First-principles data

compound & symmetry & functional & atomic volume [A^3/atom] & experiment \\
\hline
K2CaHgSb2 & Ibam & r2SCAN+rVV10 & 34.5 & - \\
YAlH6 & R-3m & r²SCAN & 8.4 & - \\
Sc5NiAg4 & P4/mmm & r²SCAN & 19.0 & - \\
LaNiI & P-3m1 & r2SCAN+rVV10 & 29.4 & - \\
Cu2HgSnTe2Se2 & Fmm2 & r2SCAN+rVV10 & 27.0 & - \\
Ra2Cu2PuSe5 & C2/m & r2SCAN+rVV10 & 26.9 & - \\
Cs5AtBr4 & Immm & r2SCAN+rVV10 & 49.6 & - \\
TaOF3 & P4_2/mnm & r2SCAN+rVV10 & 13.2 & - \\
Ca2Pd3Al9 & C2/c & r²SCAN & 17.1 & - \\
CuScOS & P222_1 & r²SCAN & 17.4 & - \\
YSeS & P2_1/c & r²SCAN & 21.6 & - \\
MgIn8Ga2 & Cmmm & r²SCAN & 24.8 & - \\
CaNi3PtB & P6/mmm & r²SCAN & 13.1 & - \\
Li3PaZr2Se6 & C2/m & r²SCAN & 21.4 & - \\
VCo6Al5 & Cmmm & r²SCAN & 11.5 & - \\
SrRu2SiP & I4mm & r²SCAN & 18.0 & - \\
MnPd3O8 & R-3m & r²SCAN & 12.5 & - \\
KBiMnCl6 & P-31c & r2SCAN+U+rVV10 & 29.4 & - \\
ordered Sr0.5Ca0.5Zn & Fm-3m & r²SCAN & 26.9 & - \\
LaRuRh2B & P4/mmm & r²SCAN & 15.4 & - \\
C11H10O2 & P-1 & r2SCAN+rVV10 & 8.8 & volume 9.74 Å³/atom (150 K, diffraction) \\
Sc2Co3Si & R-3m & r²SCAN & 13.7 & Sc2Co3Si (P63/mmc): volume 13.96 Å³/atom (diffraction) \\
Au3Zn7 & C2/m & r²SCAN & 15.0 & - \\
Sr2LuReO6 & P-1 & r²SCAN & 13.5 & - \\